First-principles data

[LDA] YScCl₆ in R3, No. 146, free-standing 2D crystal, 2L (remark: doubtful: the reference from which the result counts may be unsound): ionization energy = 8.38 eV
[PBEsol] Na₆ZnSn₂(010) surface in C2/m, No. 12, 5.4 Å thin film: surface energy = 0.32 J/m2
[LDA] ZrTiO₄(001) surface in I4₁/a, No. 88, 10.4 Å thin film: surface energy = 1.45 J/m2
[r2SCAN] MgCd4STe4 in Cm, (010) surface, 6.9 Å film: ionization energy = 5.71 eV
[PBE] LuIn₂GaO₆ in R3, No. 146, Cl-on-O substitution (site 1 of 2), 1-in-24 replacement: lattice constant a = 5.514 Å, lattice constant c = 14.79 Å, mean distance from the doped site to its 4 nearest neighbours = 2.537 Å, change in volume per atom = 3.615 %
[PBEsol] EuGe2-type CaSi₂ in P3̄m1, No. 164: density of states within about 0.4 eV of the Fermi level = 0.195 states/eV per atom
[PBE] Hf2Zr2N3 in R3m, (11-20) surface, 8.1 Å film: calculated band gap = 0.00 eV
[PET-OMAD-S+D3(BJ) (machine-learned potential)] Mg₅ZnAl₄N₈ in P1, No. 1 (remark: doubtful: the cell and its end members may not have kept one structure): energy of mixing from Mg3Al2N4 and Zn3Al2N4 in the C2/c structure = 7.856 meV/atom
[HSE06@PBE] rock-salt MgSe in Fm-3m, (001) surface, 5.4 Å film: calculated band gap = 3.33 eV; vs lab value: bulk MgSe (zinc blende, F-43m): band gap = 4.05 eV (300 K)
[LDA] marcasite-type OsSb₂: volume = 21.3 Å³/atom; vs lab value: volume = 21.26 Å³/atom (diffraction)
[PBEsol] WTiO₄(100) surface in I4̄m2, No. 119, 7.8 Å thin film: work function = 3.95 eV
[PBEsol] K₃Ca₂SbO₆ in Fddd, No. 70, neutral Sb antisite on the Ca site, 24 atoms/cell: mean outward shift of the defect site's first shell of neighbours = -0.043 Å, largest shift of a host atom = 0.270 Å